Compound  Symmetry  experiment  Functional  Rigidity modulus [GPa]  Young's modulus E [GPa]
CsGe8H  P21/m  -  DFT (r2SCAN)  37  90
InAl3As4  P-43m  -  DFT (r2SCAN)  40  101
Sc5Hf3N8  R-3m  -  DFT (r2SCAN)  184  439
LiCaFeAs2  Cccm  -  DFT (r2SCAN)  19  50
2H-SiC  P63mc  SiC (6H, P63mc): Young's modulus = 470 GPa (single crystal, 298 K, indentation on basal plane; platelets with minor 4H, indentation elastic recovery); SiC (α, P63mc): shear modulus = 191 GPa (ceramic, extrapolated to zero porosity)  DFT (r2SCAN)  201  466
LiBa4Ge2ON5  P-1  -  DFT (r2SCAN)  23  62
Zr3TiO4S4  R3  -  DFT (r2SCAN)  57  151
CsCu3O2  P-3m1  -  DFT (r2SCAN)  10  26
SeO2 (selenium(IV) oxide)  Pna21  -  r2SCAN+rVV10  16  39
Nd2AlO3  Immm  -  DFT-PBEsol  88  221
Dy3Au3Sb4  I-43d  -  DFT (r2SCAN)  44  113
NaCa2Y2AsS4  C2/m  -  r2SCAN+rVV10  43  105
Pd2CuZn2Ga  Pmc21  -  DFT (r2SCAN)  34  96
orthorhombic LaInO3  Pnma  -  DFT (r2SCAN)  63  167
HgTe (mercuric telluride)  Pa-3  HgTe (F-43m): shear modulus = 14.7 GPa, Young's modulus = 39.4 GPa (290 K, Hill average from single-crystal stiffnesses)  r2SCAN+rVV10  15  40
HfTiN2  Fd-3m  -  DFT (r2SCAN)  177  437
Si2As2O7  C2  -  DFT (r2SCAN)  10  25
Ti3Ru2OsP3  Amm2  -  r2SCAN+rVV10  114  296
Ruddlesden–Popper Sr4V3O10  -  -  DFT (r2SCAN)  97  244
Na4Ca4Mn8Sn3Sb5  Pmm2  -  DFT (r2SCAN)  26  65
SrV3O9  C2221  -  DFT (r2SCAN)  11  30
BaPbSi2O6  Cmcm  -  DFT (r2SCAN)  37  95
TlCuTeS3  P213  -  r2SCAN+rVV10  6  16
Tb3Al  P63/mmc  -  DFT (r2SCAN)  34  84
InSnBi  R3m  -  r2SCAN+rVV10  21  55
BeB4 (beryllium tetraboride)  Im-3m  -  DFT (r2SCAN)  161  381
Sc2SbSe  R-3m  -  DFT (r2SCAN)  47  118
SnGeO4  P21/c  -  DFT (r2SCAN)  118  302
CdNpO4  Cmmm  -  r2SCAN+U  42  115
BeSiF6  R-3  -  DFT (r2SCAN)  72  160
Li2BaGeSe4  I-42m  -  r2SCAN+rVV10  20  51
Y9HgTaWMo4O32  P2  -  DFT-PBEsol  48  129